Compound; Space group; Theory; Remark; Volume per atom [Å^3/atom]; lab value
monoclinic La6SbBi3As2; C2; PET-OMAD-S (machine-learned potential); -; 33; -
AgZnPO4; I-4; hybrid DFT (HSE06); -; 14; AgZnPO4 (P21/c): volume = 14.08 Å³/atom (296 K, diffraction)
rhombohedral Hf3S5Te; R3; HSE06+D3; -; 25; -
orthorhombic PtMoHf2Si2; Pmc21; MACE-MPA-0 (machine-learned potential); -; 16; -
tetragonal VTaSi2AsP; P4mm; SevenNet-0 (machine-learned potential); -; 15; -
rhombohedral Ca7SrN4H4; R3m; PET-OMAD-S (machine-learned potential); -; 16; -
rhombohedral IrKS2; R-3m; DFT (r2SCAN); -; 20; -
monoclinic Cu2Au4Ba3; C2/m; DFT (r2SCAN); -; 27; -
cubic Y3LaPo4; Pm-3m; PET-MAD-S 1.6 (machine-learned potential); -; 33; -
orthorhombic GaTiZr2C; Cmcm; DFT-PBEsol; -; 16; -
orthorhombic FeZrH; Pmma; DFT (r2SCAN); doubtful: the cells may be in different spin or electronic states, so their differences needn't come from the stated change; 12; -
monoclinic Au4Y4SiGe3; Cm; DFT (r2SCAN); -; 21; -
rhombohedral Pd2Te3; R-3m; r2SCAN+rVV10; -; 24; -
orthorhombic In2AlCo3Ir3Hf3; Imm2; SevenNet-0 (machine-learned potential); -; 16; -
orthorhombic Mn2Ge; Fmmm; SevenNet-l3i5 (machine-learned potential); -; 14; -
triclinic W3Cr3B8; P-1; DFT (r2SCAN); doubtful; 9; -
monoclinic RhBr3; C2/m; PET-MAD-S 1.6+D3(BJ) (machine-learned potential); -; 26; -
tetragonal Ga2YLa; I4/mmm; DFT (r2SCAN); -; 25; -
TiRu4Si3; Pmmm; mBEEF; -; 13; -
monoclinic Co2Zr2Sc3; C2/m; SevenNet-l3i5 (machine-learned potential); -; 20; -
LuScTa2O8; P2; DFT (r2SCAN); -; 12; -
TaNbO5; P21/m; SevenNet-l3i5 (machine-learned potential); -; 14; -
CaYSeS; R3m; DFT-PBEsol; -; 22; -
monoclinic NbFeSr2O6; P21/c; r2SCAN+rVV10; not the ground state; 12; -